First-principles data

Br2 Cs2 I4 U1 (I4/mmm) | DFT (PBEsol) | volume 42.6 Å³ per atom
TaHf2S4TeSe (Cm) | optB88-vdW | volume 23.3 Å³ per atom
In$_{2}$Pd$_{4}$SnSbBi$_{2}$ (No. 8) | hybrid DFT (HSE06) | volume 22.5 Å³ per atom
CdHg$_{11}$S$_{12}$ (No. 6) | MACE-MPA-0+D3(BJ) (machine-learned potential) | volume 26.0 Å³ per atom
Ga$_{4}$PBi$_{2}$Sb (No. 111) | PET-OMat-S (machine-learned potential) | volume 29.2 Å³ per atom
Zr$_{2}$Nb$_{2}$BiSb (No. 63) | PET-OMat-S (machine-learned potential) | volume 22.1 Å³ per atom
SnGe$_{2}$C$_{2}$Si$_{7}$ (No. 8) | PET-OMat-S (machine-learned potential) | volume 17.9 Å³ per atom
Hf$_{2}$CuZn$_{6}$ (No. 164) | DFT (PBEsol) | volume 15.1 Å³ per atom
Zn$_{4}$As$_{5}$P$_{3}$ (No. 1) | DFT (r2SCAN) | volume 22.0 Å³ per atom
Ba2NaLiTe2F2 (P-4m2) | DFT (PBEsol) | volume 25.6 Å³ per atom
La4PdPS2 (P2/m) | DFT (r2SCAN) | volume 26.8 Å³ per atom
double perovskite Sr$_{2}$LuBiO$_{6}$ | DFT (r2SCAN) | volume 14.5 Å³ per atom
TiPtS$_{3}$O (No. 8) | DFT (PBEsol) | volume 17.9 Å³ per atom
Ba4La4SbAs3 (Amm2) | HSEsol | volume 33.7 Å³ per atom
Hf$_{3}$Cr$_{3}$AsP$_{2}$ (No. 189) | r2SCAN+rVV10 | volume 14.5 Å³ per atom
La3Ag2Zn (P4/mmm) | r2SCAN+SOC | volume 27.3 Å³ per atom
Ge$_{6}$Sn$_{3}$SiC$_{6}$ (No. 6) | DFT (r2SCAN) | volume 15.6 Å³ per atom
NaCdAs (No. 62) | DFT (r2SCAN) | volume 22.7 Å³ per atom [experimental value: volume 22.71 Å³/atom (diffraction)]
Ba3WO6 (R-3) | DFT (PBEsol) | volume 18.1 Å³ per atom
BaSrMg2In6 (C222) | MS0 | volume 28.5 Å³ per atom
Nb3MoCo4Si4 (Pm) | hybrid DFT (HSE06) | volume 12.8 Å³ per atom
Sc$_{6}$S$_{5}$ (No. 12) | SCAN+rVV10 | volume 18.6 Å³ per atom
Sc$_{2}$RuNi (No. 225) | DFT (r2SCAN) | volume 15.9 Å³ per atom
Cu$_{3}$Sn (No. 194) | PET-MAD-S 1.6 (machine-learned potential) | volume 14.1 Å³ per atom [experimental value: Cu3Sn (Cmcm): volume 14.28 Å³/atom (293 K, diffraction)]